Simulation summary

| Compound | Space group | experiment | Method | Result |
|---|---|---|---|---|
| AlMg2AsN4 | P1 | - | r²SCAN | volume 11.5 Å³/atom |
| LaVO4 | P21/c | - | a learned potential, on slabs that it relaxed and DFT didn't | mean surface energy of the equilibrium shape, from slabs that a learned potential relaxed and DFT didn't 0.79 J/m²; share of the equilibrium shape on its main form of face, from slabs that a learned potential relaxed and DFT didn't 41 %; flatness of the equilibrium shape, from slabs that a learned potential relaxed and DFT didn't 1.1; elongation of the equilibrium shape, from slabs that a learned potential relaxed and DFT didn't 1.42; sphericity of the equilibrium shape, from slabs that a learned potential relaxed and DFT didn't 0.888 |
| LN-type zinc metastannate | - | - | DD-RSH-CAM with spin-orbit coupling | calculated excess of the least direct gap over the band gap by DD-RSH-CAM 0.03 eV |
| Hf3Cu4Ge2 | P-62m | - | r²SCAN | root-mean-square Fermi velocity 3.19 10⁵ m/s; plasma frequency along a 2.44 eV; plasma frequency along b 2.44 eV; plasma frequency along c 2.43 eV |
| Sn16Cd7Be8SrP32 (121) surface | P-4 | - | r²SCAN | surface energy 0.77 J/m2 |
| AlBa3As3 | Cmce | volume = 32.33 Å³/atom (200 K, diffraction) | r²SCAN | volume 32.9 Å³/atom |
| hcp cobalt | P63/mmc | mean surface energy = 2.1 J/m² (β (HCP)) | r²SCAN | elongation of the equilibrium shape 1; flatness of the equilibrium shape 1.04; share of the equilibrium shape on its main form of face 40 %; mean surface energy of the equilibrium shape 2.41 J/m²; formation energy of a 5 nm particle 0.231 eV per atom; sphericity of the equilibrium shape 0.95 |
| Th2LaAs3 | Immm | - | r2SCAN+rVV10 | energy of formation -1.69 eV/atom |